In6CuSb2 [#189], (10-10) slab, 6.8 Å thick film by DFT (LDA) (remark: doubtful: it includes the strain energy of another functional's geometry) => surface energy 0.50 J/m²
Sr2Pt2Sn [C2/c] by mBEEF (remark: doubtful: it includes the strain energy of another functional's geometry) => formation energy -0.94 eV per atom
YSI, two-dimensional structure by hybrid DFT (HSE06) => electron affinity 3.51 eV
NiLaSrO4 [#107], (1 0 0) slab, 7.6 Å thick film by DFT (r2SCAN) => mean distance to the nearest neighbour 2.078 Å, distance between the film's outermost nuclei 6.230 Å, shortest distance between two atoms 1.879 Å
Mo4S4Se3Te [#8], neutral Se vacancy (VSe) (site 1 of 3), 24-atom host supercell by r2SCAN+D3(BJ) => mean outward shift of the defect site's first shell of neighbours -0.033 Å, largest shift of a host atom 0.074 Å
ordered InAs0.5Sb0.5 [#1] by TASK => calculated widest gap near the Fermi level 0.207 eV, calculated gap between filled and empty levels 0.207 eV; vs lab value: InAs0.5Sb0.5 (alloy, zinc blende, F-43m): band gap = 0.11 eV (film, 5 K, magneto-infrared transmission)
CuSrSeF [#129], (1 0 0) slab, 4.0 Å thick film by DFT-PBEsol => electron affinity 2.95 eV
Ti2NbFe [Cmmm] by DFT-PBEsol => bulk modulus 169 GPa